Calculations on NbRh2Hg (Fmmm) with PBEsol+DMFT yield a computed band gap of 0.00 eV.
With DFT (r2SCAN), we obtain for Ruddlesden-Popper Sr2TiO4 (I4/mmm) (+1.2% shear strain between [110] and [001]) a lowest optical phonon at the zone centre (negative if imaginary) of 117.4 cm⁻¹, a mean electronic relative permittivity of 4.549 and a long-wavelength refractive index (mean over directions) of 2.133. As measured, unstrained Sr2TiO4 (I4/mmm) has an electronic permittivity of 4.5 (powder, infrared reflectivity fit).